Task: estimate the GGA-PBE result for ordered W0.25Mo0.75 (R-3m) ([1-100] axis strained uniaxially by -1.2%).
Answer: theoretical band gap 0.00 eV

Q: What does HSEsol give for a 2D sheet of ordered HfS0.5SeTe0.5 (remark: doubtful: the step to a band edge, which was taken from another method's bands, may not hold here)?
A: The theoretical band gap is 0.51 eV.

Q: What does SevenNet-0 (machine-learned potential) give for ordered Mg0.75Zn0.25S (Pm-3m)?
A: The polycrystalline shear modulus in the Voigt-Reuss-Hill approximation is 36.32 GPa, the aggregate Young's modulus Y (VRH) is 93.35 GPa, the elastic stiffness coefficient c11 is 106.1 GPa, the elastic stiffness coefficient c12 is 55.51 GPa, the elastic stiffness coefficient c44 is 46.30 GPa and the isotropic Poisson ratio (VRH) is 0.285.

Task: estimate the mBJ result for In3AlGa2N6 (P31m) (uniaxially strained by +3% along [0001], zero transverse strain).
Answer: theoretical band gap 1.37 eV

Task: estimate the r²SCAN result for RuNiSi2 (Pmn21) (remark: doubtful: the gap is so narrow that the bands may be crossed or inverted).
Answer: theoretical smallest valence-to-conduction band gap at the same k-point 0.081 eV

Task: estimate the DFT-LDA result for Ge8SSe7 (Cm) (+2.4% biaxial strain in the (001) plane).
Answer: me* 0.26 mₑ

Q: What does GGA-PBE give for Ga2AlP2N (P3m1) (remark: without LO-TO splitting)?
A: The maximum zone-center phonon frequency (no LO-TO splitting) is 546 cm^-1.

Q: What does GGA-PBEsol give for AuZn2 (I4/mmm) ([110] axis strained uniaxially by +0.75%)?
A: The mean atomic volume is 15.0 Å³/atom.

Q: What does AM05 give for ordered PtGe0.5Si0.5 (P21/m)?
A: The density of states within about 0.2 eV of the Fermi energy is 0.248 states/eV per atom.

In experiments on unstrained WO3 (P21/c), the smallest direct gap is 3.5 eV (direct optical gap, photoelectrochemical).
Q: What does GW (G0W0@PBE) give for cubic tungsten trioxide ([110] axis strained uniaxially by -2%)?
A: The theoretical smallest valence-to-conduction band gap at the same k-point is 2.033 eV.

Q: What does GGA-PBEsol give for ordered BaS0.5Te0.5 (R-3m) (ε_biax = -0.75% in the (0001) plane)?
A: The theoretical smallest valence-to-conduction band gap at the same k-point is 1.695 eV.

Q: What does GGA-PBE give for Nb2TiRe (P2/m) (ε_biax = +1.2% in the (001) plane)?
A: The density of states within about 0.2 eV of the Fermi energy is 1.007 states/eV per atom, the strain energy is 4.034 meV/atom and the average of the two in-plane principal stresses (tension taken as positive) is 3.344 GPa.

As measured, YNbO4 (C2/c) has a volume of 12.36 Å³/atom (diffraction).
Task: estimate the r²SCAN result for YNbO4 (yttrium niobate) (Cmmm).
Answer: mean atomic volume 13.3 Å³/atom

In experiments on GaAl2N3 (alloy, P63mc), the band gap is 4.87 eV (film, optical transmittance and reflectance).
Q: What does HSE06@PBE give for GaAl2N3 (Cm)?
A: The theoretical smallest valence-to-conduction band gap at the same k-point is 4.500 eV.

Experiment gives Ga2O3 (monoclinic, C2/m) a band gap of 4.9 eV.
Q: What does HSE06@PBE give for Ga2O3 (R-3)?
A: The theoretical band gap is 4.39 eV.

Task: estimate the LAK result for PbIrPAs (P3m1) (ε_biax = +2% in the (0001) plane).
Answer: density of states within about 0.2 eV of the Fermi energy 0.400 states/eV per atom and average band velocity magnitude at EF 6.351 10⁵ m/s